Computed values

AlSn3Cu2 (space group #42); r²SCAN+SOC; density of states within about 0.4 eV of the Fermi level 0.351 states/eV per atom; energy of mixing from Al2Cu and Sn2Cu in the I4/mcm structure 66.74 meV/atom
ordered Mg0.5Cd0.5O (space group #59); DFT (PBEsol); formation energy -1.9 eV/atom
ordered ZnS0.25Se0.5Te0.25 (space group #160); PET-OMat-S (machine-learned potential); elastic constant C44 22.91 GPa; Poisson's ratio (Hill average) 0.288; longitudinal speed of sound in a polycrystal 4.225 km/s; transverse speed of sound in a polycrystal 2.304 km/s; elastic Debye temperature 264.6 K
YGaN2 (space group P-4m2), +1% uniaxial strain along [100]; CAM-B3LYP; calculated band gap 4.6 eV
BeCd2ZnSe4 (space group #160), lattice fixed to that of BeCd2ZnS4; HISS; calculated smallest direct gap 2.624 eV
Pd9AlIn2 (space group Immm), +1.6% biaxial strain in the (001) plane; DFT (r2SCAN) (remark: without LO-TO splitting); highest zone-center phonon 245 cm-1
AgInSTe (space group I212121); SevenNet-0 (machine-learned potential); volume 30 Å³/atom
RbMgTlF4 (space group I4mm); DFT (r2SCAN); lattice constant a 4.031 Å; lattice constant c 14.04 Å; density 5.678 g/cm³; mean distance to the nearest neighbour 2.238 Å
BaSrCa2Sb2O (space group #107), (001) plane strained biaxially by -1.2%; DFT (PBEsol); lowest optical phonon at the zone centre (negative if imaginary) 64.01 cm⁻¹
CaHfSb (space group #129); AM05+SOC; volume 25 Å³/atom
SrRhIrGe2 (space group I-4m2); DFT (r2SCAN); resistivity at 300 K 17 μΩ cm
BaMgRh2N2 (space group #123); DFT (r2SCAN); density of states within about 0.2 eV of the Fermi level 0.353 states/eV per atom; shear modulus (Hill average) 36.32 GPa; Young's modulus (Hill average) 96.94 GPa; elastic constant C11 121.9 GPa; elastic constant C12 36.06 GPa; elastic constant C13 44.16 GPa
defect chalcopyrite cadmium thioaluminate (space group #82); WC; calculated band gap 2.7 eV [lab value: band gap = 3.82 eV (single crystal, 295 K, transmittance and reflectance)]
CsHSe (space group #11); r²SCAN+D3(BJ)-ATM; volume 33 Å³/atom
Mo3S5Se (space group #156); GFN1-xTB (tight binding) (remark: doubtful: it relaxed to a cell whose proportions differ from the given one's by over 8%); calculated band gap 0.6 eV
MgSc3Ir2 (space group #123); AM05; formation energy -0.7 eV/atom
PbHg2ZnS4 (space group #25); optB88-vdW; electron effective mass 0.24 m_e
SrMg5 (space group #216); DFT-LDA; lowest optical phonon at the zone centre (negative if imaginary) 103.8 cm⁻¹
WFe3Si2 (space group #123), +1.5% uniaxial deformation along [100], cell otherwise fixed; HSE12; lowest optical phonon at the zone centre (negative if imaginary) 100.4 cm⁻¹
BaPbTe2 (space group #160); PET-MAD-S 1.6 (machine-learned potential); shear modulus (Hill average) 17.91 GPa; Young's modulus (Hill average) 45.61 GPa; elastic constant C11 50.54 GPa; elastic constant C12 21.15 GPa; elastic constant C13 24.48 GPa; elastic constant C33 63.13 GPa
Ga3AlN2P2 (space group Cm); DFT (PBEsol); volume 15 Å³/atom
BeLi2Br4 (space group #121); DFT-LDA (remark: doubtful: it includes the strain energy of another functional's geometry); formation energy -1.6 eV/atom
Hf2SnPtSe8 (space group #10); HSE06+D3(BJ); volume 23 Å³/atom
ordered RhClI0.5Br1.5 (space group #1); rVV10; volume 27 Å³/atom